First-principles data

* hafnium zirconate (Pmmn, #59), -1.5% isotropic strain within the (001) plane: DFT (PBEsol) V/N 10.7 Å³ per atom
* LaYCr₂O₆ (R3, #146): DFT (PBE) V/N 11.6 Å³ per atom
* SiGe₃O₈ (P3m1, #156): rigid-ion Morse (force field) V/N 19.8 Å³ per atom
* CoAg₂Cu₅ (P3m1, #156), -2.25% uniaxial strain parallel to [1-100]: PET-OMat-S (machine-learned potential) V/N 13.3 Å³ per atom
* Y₂Au₂MgSn (P3m1, #156): DFT (PBE) V/N 23.9 Å³ per atom
* osmium(IV) sulfide (Pnnm, #58): DFT (PBE) V/N 15.9 Å³ per atom [experiment: OsS2 (Pa-3): volume 14.79 Å³/atom (diffraction)]
* W4Se5Te3 (Cm): MACE-MPA-0+D3(BJ) (machine-learned potential) V/N 22.3 Å³ per atom
* Ag₆InPb (P4/mmm, #123): DFT (LDA) V/N 18.1 Å³ per atom
* Ge₃C (P3m1, #156): GFN1-xTB (tight binding) V/N 18.4 Å³ per atom
* Sb₂MnFeO₆ (R3, #146): PET-OMat-S (machine-learned potential) (remark: not the ground state) V/N 13.6 Å³ per atom
* Li₂TaAsO₆ (R3, #146), +2.4% isotropic strain within the (0001) plane: PET-OMat-S (machine-learned potential) V/N 10.2 Å³ per atom
* Li₃AgAuCl₅ (Imm2, #44): PBE+D3(BJ) V/N 18.4 Å³ per atom
* Zn₂SSe (P3m1, #156), +3% isotropic strain within the (0001) plane: DFT (r2SCAN) V/N 22.1 Å³ per atom
* SrZnOTe (Cmcm): DFT (PBE) V/N 22.5 Å³ per atom
* AgCu₃Co₂Sb₂ (R3m, #160): MACE-MPA-0 (machine-learned potential) V/N 16.1 Å³ per atom
* KLaSn₂O₆ (P4/mmm, #123), +1.5% isotropic strain within the (001) plane: MACE-MPA-0 (machine-learned potential) V/N 14.1 Å³ per atom
* In₃GaSe₄ (I422, #97), -1.2% isotropic strain within the (110) plane: DFT (PBE) V/N 27.7 Å³ per atom
* K2CdZnSb2 (P-6m2): rVV10 V/N 33.8 Å³ per atom
* NiPtCd2Al8 (P2/m), +1.5% biaxial strain in the (001) plane: DFT (PBEsol) V/N 18.3 Å³ per atom
* SnSi₅C₆ (P3m1, #156), -1% uniaxial strain parallel to [0001]: DFT (PBE) V/N 11.3 Å³ per atom
* niobium hemicarbide (P-3m1, #164): PET-OMAD-S (machine-learned potential) V/N 13.8 Å³ per atom
* skutterudite iridium triphosphide: PET-OMat-S (machine-learned potential) V/N 16.5 Å³ per atom
* zirconium trisulphide (P2₁/m, #11), -2% isotropic strain within the (001) plane: r²SCAN+D3(BJ) V/N 20.2 Å³ per atom
* Ga₂PAs (Cm, #8): DFT (LDA) V/N 21.2 Å³ per atom